We ran r2SCAN on zinc-blende CdSe (remark: doubtful: it includes the strain energy of another functional's geometry) and found that its enthalpy of formation is -0.75 eV per atom. As measured, CdSe (P63mc) has a formation enthalpy of -140 kJ/mol (298 K, thermochemical tables). We ran optB88-vdW on Cd3MgSTe3 (space group Pm) and found that its enthalpy of formation is -0.61 eV per atom.